Calculated properties

Calculations on cobalt phosphorus trisulfide (CoPS3) (space group C2/m, monoclinic) with PBEsol yield a net moment of 0.0 μB per atom. Calculations on Ir3Ge7-type molybdenum antimonide with LAK yield a net moment of 0.2 μB per atom. With vdW-DF-cx, we obtain for γ′-trinickel aluminide (space group Pm-3m, cubic) a net moment of 0.2 μB per atom. As measured, Ni3Al (Pm-3m) has a net moment of 0.0563 μB/atom (at a low temperature). Calculations on GdRh2Si2 (space group I4/mmm, tetragonal) with LAK (remark: in its own antiferromagnetic order) yield a net moment of 0.0 μB per atom. With HSE06, we obtain for Gd2CuO4 (space group I4/mmm) (remark: in its own antiferromagnetic order) a net moment of 0.0 μB per atom. With vdW-DF2, we obtain for L21 Pd2HfIn a net moment of 0.0 μB per atom. Calculations on LiCa3OsO6 (space group R-3c, rhombohedral) with SCAN (remark: in its own antiferromagnetic order) yield a net moment of 0.0 μB per atom. With r²SCAN+D4, we obtain for L21 Ni2HfGa a net moment of 0.0 μB per atom. Calculations on scacchite (manganese chloride) (space group R-3m, rhombohedral) with revTPSS (remark: in its own antiferromagnetic order) yield a net moment of 0.0 μB per atom. Calculations on Ce3Al (space group P63/mmc, hexagonal) with revPBE yield a net moment of 0.5 μB per atom. Calculations on VAu2 (space group Cmcm, orthorhombic) with AM05 (remark: in its own antiferromagnetic order) yield a net moment of 0.0 μB per atom. Calculations on CeRh3 (space group Pm-3m, cubic) with optB88-vdW yield a net moment of 0.0 μB per atom. With revTPSS, we obtain for Bi2Fe4O9 (space group Pbam) (remark: in its own antiferromagnetic order) a net moment of 0.0 μB per atom. Calculations on GaNb4S8 (space group F-43m) with r²SCANh yield a net moment of 0.0 μB per atom. With LDA, we obtain for CeNi2Al3 (space group P6/mmm, hexagonal) a net moment of 0.0 μB per atom. With HSE06, we obtain for MoI2 (space group Cmce) (remark: it relaxed far from the starting structure) a net moment of 0.0 μB per atom. With vdW-DF2, we obtain for NiAs-type manganese arsenide a net moment of 1.6 μB per atom. Measurements on it find a saturation moment per atom of 1.7 μB (NiAs type). With optB88-vdW, we obtain for Nb3Ir (space group Pm-3n) a net moment of 0.0 μB per atom. Calculations on beta-pyrochlore RbOs2O6 with PBE yield a net moment of 0.0 μB per atom. With vdW-DF2, we obtain for α-manganese molybdate (remark: in its own antiferromagnetic order) a net moment of 0.0 μB per atom. With PBEsol, we obtain for CoNb2O6 (space group Pbcn) a net moment of 0.3 μB per atom. Calculations on iron orthogermanate (Fe2GeO4) (space group Fd-3m, cubic) with MS2 yield a net moment of 0.0 μB per atom. Calculations on Ru2VSi (space group Fm-3m) with r²SCAN0 (remark: in its own antiferromagnetic order) yield a net moment of 0.0 μB per atom. Calculations on spinel cadmium ferrite with AM05 (remark: in its own antiferromagnetic order) yield a net moment of 0.0 μB per atom.